Calculated properties

We ran HSE03 on C1 N2 O3 Ti12 (Cmm2) (at 10 GPa) and found that its calculated band gap is 0.00 eV. We ran PBEsol on Co5Ni (Cmmm) (+1.6% uniaxial strain along [100], other dimensions held) and found that its calculated band gap is 0.00 eV. We ran r2SCAN on VCr2Mn3 (P4/mmm) (+3.38% shear strain between [001] and [110]) and found that its calculated band gap is 0.00 eV. When Hf3TiTa4Si4 (Amm2) is calculated with r2SCAN, the calculated band gap is 0.00 eV. When Cr2 Hf1 N5 Ti2 (R3m) (under biaxial strain of -3.6% in the (10-10) plane, other dimensions fixed) is calculated with r2SCAN, the calculated band gap is 0.00 eV. When Al2 In2 P5 Sb1 (I-4m2) (in the In2GaAl2P5 lattice) is calculated with rMGGAC, the calculated band gap is 0.00 eV. We ran PBEsol on Al1 Fe2 Ga1 Rh2 Ti2 (P-4m2) and found that its calculated band gap is 0.00 eV. When Ba2 Gd1 O6 Sb1 (P4/mmm) (67% unlike-species pairs, P4/mmm ordering) is calculated with HSE06, the calculated band gap is 3.01 eV. In the lab, Ba2 Gd1 O6 Sb1 (Fm-3m) shows a band gap of 4.46 eV (UV-Vis reflectance). When Pt2AgCu2 (I4mm) (on the lattice of Co2AgCu2) is calculated with r2SCAN, the calculated band gap is 0.00 eV. We ran vdW-DF2 on Ba2 Lu1 O6 Ru1 (P4/mmm) (in the Sr2LuRuO6 lattice) and found that its calculated band gap is 0.00 eV. When Au4 In3 Sb2 Sn3 (R3m) is calculated with OFR2, the calculated band gap is 0.00 eV. When S2 Se1 Sn5 Te2 (R-3m) (biaxially strained by +0.8% in the (0001) plane) is calculated with optPBE-vdW, the calculated band gap is 0.00 eV.